Ni₃PdCo (Imm2, No. 44), +2.4% uniaxial strain along [001] by MACE-MPA-0 (machine-learned potential) => volume 12.0 Å³ per atom
FeS (P63/mmc) by PBEsol => elastic constant C33 389.9 GPa, elastic constant C44 109.1 GPa, Poisson's ratio (Hill average) 0.291, longitudinal speed of sound in a polycrystal 7.342 km/s, transverse speed of sound in a polycrystal 3.983 km/s, elastic Debye temperature 583.0 K [experimental value: FeS (tetragonal anti-PbO type, P4/nmm): Debye temperature 257 K (single crystal, calorimetric, relaxation calorimetry)]
In₂SnGeGa₂Se₆ (Amm2, No. 38) by PBEsol => volume 23.0 Å³ per atom
MnLi₂Cl₄ (I4̄2m, No. 121), +0.8% biaxial strain in the (001) plane by MACE-MPA-0 (machine-learned potential) => volume 25.9 Å³ per atom
4H-NbSe₂ by r²SCAN+D3(BJ) => formation energy -0.99 eV per atom
α-WCl₆, at 1.5 GPa by PET-OMat-S+D3(BJ) (machine-learned potential) => volume 23.5 Å³ per atom [experimental value: WCl6 (R-3) at ambient pressure: volume 25.50 Å³/atom (diffraction)]
Sn₂Ta₂S₇Se (P3m1, No. 156), +4.5% shear strain between [11-20] and [1-100] by optB88-vdW => density of states within about 0.4 eV of the Fermi level 0.317 states/eV per atom
AlLuC (Cmcm, No. 63), on the lattice of YAlC by HISS => density of states within about 0.2 eV of the Fermi level 0.078 states/eV per atom
TaHf₃S₅Te₃ (P3m1, No. 156) by MS-PBEl (remark: doubtful: it includes the strain energy of another functional's geometry) => formation energy -1.10 eV per atom
NbF4 (I4/mmm), +3% biaxial strain in the (001) plane by PBEsol+DMFT => largest lasting moment of a d shell in the paramagnet 0.960 μB, largest instantaneous moment of a d shell 1.358 μB
CsNa2SbSe4 (I-42m) by SCAN+rVV10 => volume 32.9 Å³ per atom
Pt₅Co₃ (Pmm2, No. 25) by HSE06 (remark: doubtful: the cell isn't fully relaxed) => density of states within about 0.2 eV of the Fermi level 0.352 states/eV per atom, spin polarisation near the Fermi level -18.56 %, largest spin moment on one atom 2.398 μB